HSE06@PBE run on monoclinic Ge₂SSe (#11), nanosheet, 2-layer finished: calculated VBM–CBM gap = 1.58 eV; vs measured: bulk Ge2SSe (alloy, Pnma): band gap 1.28 eV (optical absorption)
DFT (PBEsol) run on tetragonal CHfNZr(110) surface (#123), slab thickness = 4.6 Å finished: average distance from each atom to its closest neighbor = 2.202 Å, film thickness measured between the outermost atomic centers = 2.383 Å, minimum atomic pair distance r_min = 2.134 Å
SevenNet-l3i5 (machine-learned potential) run on sillimanite (Al₂O₅Si), neutral Al vacancy (V_Al) (4-fold site), 32-atom supercell, elemental reference states finished: E_f = 12.54 eV
DFT-LDA run on MoSeTe (P3m1), sheet, 1 layer (remark: doubtful) finished: valence band maximum below the vacuum level = 5.75 eV
DFT (PBE) run on CsCNS, (100) film, about 8 Å thick finished: electron affinity (EA) = 1.42 eV
DFT (PBE) run on trigonal IrTe₂(10-10) surface, slab thickness = 10.2 Å finished: γ_surf = 0.68 J m-2
rev-vdW-DF2 run on H4SnN2F2 (C2/m), sheet, 2 layers finished: valence band maximum below the vacuum level = 6.19 eV
r2SCAN meta-GGA run on orthorhombic GeSi₇ (#38), neutral Si vacancy (V_Si) (site 1 of 5), Si-rich environment, 32 atoms per supercell (remark: doubtful: it includes the strain energy of another functional's geometry) finished: E_f = 3.80 eV